Calculated properties

monoclinic Cu3TlO2 (P2); PET-MAD-S 1.6 (machine-learned potential); atomic volume: 16.0 Å³ per atom
kotulskite (palladium monotelluride), biaxially strained by -0.5% in the (0001) plane; N12; atomic volume: 20.8 Å³ per atom [expt.: unstrained PdTe (P63/mmc): volume 21.17 Å³/atom (diffraction)]